IrGe (space group No. 62), at a pressure of 9 GPa | PBEsol | density of states N(E) averaged over approximately EF ± 0.2 eV 0.509 states/eV per atom
C4H10N2O2 (space group Pnma), -0.8% biaxial strain in the (100) plane | HSE06+D3 | calculated bandgap 6.18 eV
LiGeN (space group Pnma) | LDA | calculated bandgap 2.04 eV
GaIn3AlN5 (space group No. 160) | SevenNet-0 (machine-learned potential) | ΔEf -0.27 eV/atom
Ca2TaZrO6 (space group R3) | MACE-MPA-0 (machine-learned potential) | K0 136 GPa
Ti3Nb3Ir2 (space group No. 25) | PBEsol | frequency of the lowest Γ-point optical mode (negative values denote imaginary frequencies) 118.5 cm^-1
SbS (space group P-3m1), -1% biaxial strain in the (0001) plane | r2SCAN+D3(BJ) | calculated bandgap 0.00 eV
BaFeSbO6 (space group P312), spins alternating (0001) planes | r2SCAN | highest spin magnetic moment among all atomic sites 2.546 Bohr magnetons | E − EFM (reference started ferromagnetic) -0.91 meV per Fe atom
TiCoNi2Al4 (space group No. 123) | PBEsol+DMFT | maximum long-time d-shell magnetic moment in the paramagnetic phase 0.281 Bohr magnetons | largest equal-time local magnetic moment of any d shell 1.671 Bohr magnetons | mass enhancement m*/m 1.317
Cu2GeSe3 (space group No. 36), (010)-plane biaxial strain: -1% | HSE06 | largest Cu–ligand distance in the first coordination shell 2.439 Å | ε⊥ (normal to the (010) plane) 0.795 %
Cs3Rb2CuSbAs (space group R3m) | HSE06 | calculated bandgap 1.45 eV
Mn3Sn (space group No. 194), shear strain of +3.6% between the [0001] and [1-100] directions | PBEsol | density of states N(E) averaged over approximately EF ± 0.2 eV 1.046 states/eV per atom | spin polarisation of the electronic states near the Fermi level 22.84 % | highest spin magnetic moment among all atomic sites 1.670 Bohr magnetons | strain energy 3.458 meV/atom | shear stress τ 2.087 GPa [expt.: unstrained Mn3Sn (P63/mmc): ordered moment = 3 μB (for Mn, by neutron diffraction)]
NO2 (space group No. 2), at a pressure of 4.5 GPa | rVV10 | volume per atom 10.7 Å³ per atom [expt.: NO2 (P21/c) at ambient pressure: volume = 13.54 Å³/atom (228 K, diffraction)]
SrGeOSe2 (space group No. 19) | PBEsol | average electron effective mass 0.30 mₑ
MoRh3Al2 (space group P4/mmm), +0.75% uniaxial strain along [001] | MACE-MPA-0 (machine-learned potential) | strain energy 0.526 meV/atom | σ (uniaxial, tension positive) 1.617 GPa
Sr3In2O6 (space group I4/mmm), -1.5% biaxial strain in the (001) plane | MACE-MPA-0 (machine-learned potential) | volume per atom 16.0 Å³ per atom